compound & space group & functional & volume [Å³ per atom] & experimental value \\
\hline
tetragonal BaNRh & P4$_2$/mmc, #131 & r2SCAN & 21 & - \\
cubic InRh$_2$Y & Fm$\bar{3}$m, #225 & r2SCAN & 18 & - \\
tetragonal O$_6$Sc$_2$U & P4$_2$/mnm, #136 & r2SCAN & 13 & - \\
Ba5ZrN4F2 & Amm2 & r2SCAN & 22 & - \\
tetragonal Ba$_3$S$_5$Sn & I4/mcm, #140 & r2SCAN+rVV10 & 28 & - \\
tetragonal GeMg$_4$Sn$_3$Sr$_2$ & P$\bar{4}$m2, #115 & r2SCAN & 27 & - \\
rhombohedral As$_2$BaNi$_4$ & R$\bar{3}$m, #166 & r2SCAN & 16 & - \\
monoclinic C$_4$NbSc$_2$U & P2/m, #10 & r2SCAN & 13 & - \\
monoclinic CoF$_3$ & C2/m, #12 & r2SCAN+U+rVV10 & 13 & CoF3 (R-3c): volume 12.09 Å³/atom (diffraction) \\
orthorhombic Ca$_3$Ga$_8$Pd$_3$ & Immm, #71 & r2SCAN & 19 & - \\
HfTaMn & Imma & r2SCAN & 17 & - \\
Ti4Sb2P & Pbam & r2SCAN & 19 & - \\